Simulation summary

1. Ta2Nb3VN6 (space group P-6m2): GGA-PBEsol elastic constant C33 665.0 GPa, elastic constant C44 191.0 GPa, Poisson's ratio (Hill average) 0.252, longitudinal speed of sound in a polycrystal 7.645 km/s, transverse speed of sound in a polycrystal 4.402 km/s, elastic Debye temperature 672.8 K
2. K2ScInO4 (space group P2/m): r²SCAN+D3(BJ) volume 13.9 Å³ per atom
3. TeSe3O (space group P1): GGA-PBEsol (remark: doubtful) hole mass (harmonic mean over directions) 0.774 m_e
4. h-magnesium oxide (space group P6_3/mmc), -1.5% isotropic strain within the (11-20) plane: GGA-PBEsol volume 11.0 Å³ per atom; vs lab value: unstrained MgO (Fm-3m): volume = 9.33 Å³/atom (diffraction)
5. La2Rh (space group R-3m): HSE bulk modulus 28 GPa
6. Pt2CoAl (space group P4/mmm): r²SCAN (remark: without LO-TO splitting) highest zone-center phonon 261 cm⁻¹
7. Sc2InGaO6 (space group P-3m1), under uniaxial strain of -3% in the [0001] direction: HSE06+BSE refractive index at 589 nm with excitons 2.138
8. Pb3HgS3Te (space group Pmm2): HSE formation energy -0.39 eV per atom
9. ScPd4ZnGa2 (space group P4/mmm): HSE density of states within about 0.2 eV of the Fermi level 0.375 states/eV per atom, shear modulus (Hill average) 37.07 GPa, Young's modulus (Hill average) 102.4 GPa, elastic constant C11 215.3 GPa, elastic constant C12 86.88 GPa, elastic constant C13 128.6 GPa
10. L12 VRh3: vdW-DF-C09 computed band gap 0.00 eV
11. LaSeBr (space group P4/nmm): B3LYP computed smallest direct gap 2.044 eV
12. BaRaSr4S6 (space group C2/m): PET-MAD-S 1.6 (machine-learned potential) shear modulus (Hill average) 30.64 GPa, Young's modulus (Hill average) 76.67 GPa, highest zone-centre vibration of the computed cell 267.6 cm⁻¹, energy of mixing from RaSr2S3 and BaSr2S3 in the P-3m1 structure -2.440 meV/atom, Poisson's ratio (Hill average) 0.251, longitudinal speed of sound in a polycrystal 4.682 km/s
13. FeMn4 (space group I4/m): r²SCAN (remark: not the ground state; doubtful) formation energy 0.55 eV per atom
14. Ba2AgCuP2 (space group P-6m2): r²SCAN volume 24.9 Å³ per atom
15. TaNiGa (space group I4mm): HSE (remark: without LO-TO splitting) highest zone-center phonon 227 cm⁻¹
16. Zr4NiPd (space group I422): mBEEF formation energy -0.45 eV per atom